monoclinic Fe2Pt8In (C2/m, #12) by r²SCAN → volume 15.2 Å³ per atom
orthorhombic PrMgRh (Pnma, #62) by r²SCAN → volume 22.1 Å³ per atom [experiment: volume = 21.75 Å³/atom (diffraction)]
CaMgSi (P-62m) by r²SCAN → volume 22.7 Å³ per atom [experiment: CaMgSi (Pnma): volume = 22.68 Å³/atom (100 K, diffraction)]
orthorhombic TlTaS3 (Pnma, #62) by r²SCAN → volume 23.8 Å³ per atom [experiment: volume = 22.97 Å³/atom (diffraction)]
monoclinic KMgPO4 (magnesium potassium phosphate) (P21/c, #14) by r²SCAN → volume 14.8 Å³ per atom
monoclinic C12H8Br2N2O2 (P21/c, #14) by r2SCAN+rVV10 → volume 11.3 Å³ per atom [experiment: volume = 12.52 Å³/atom (290 K, diffraction)]
orthorhombic La3Ag4Si4 (Immm, #71) by r²SCAN → volume 21.5 Å³ per atom
Au8InGa2 (C2/m) by r²SCAN → volume 18.1 Å³ per atom
tetragonal SrAu2Al2 (I4/mmm, #139) by r²SCAN → volume 21.8 Å³ per atom
triclinic Zr2Te4O11Br2 (P-1, #2) by r2SCAN+rVV10 → volume 17.4 Å³ per atom [experiment: volume = 17.41 Å³/atom (100 K, diffraction)]
monoclinic HgInIBr4 (C2/m, #12) by r2SCAN+rVV10 → volume 42.0 Å³ per atom
tetragonal TiMnGa2 (P4/mmm, #123) by r²SCAN → volume 14.9 Å³ per atom
monoclinic Sc2Se (C2/m, #12) by r²SCAN → volume 20.8 Å³ per atom
monoclinic SrB2Se4 (P21/c, #14) by r²SCAN → volume 22.4 Å³ per atom
tetragonal LaMg4Pd2 (P42/mnm, #136) by r²SCAN → volume 21.4 Å³ per atom
La2Sc2As2O (I4/mmm) by r²SCAN → volume 21.2 Å³ per atom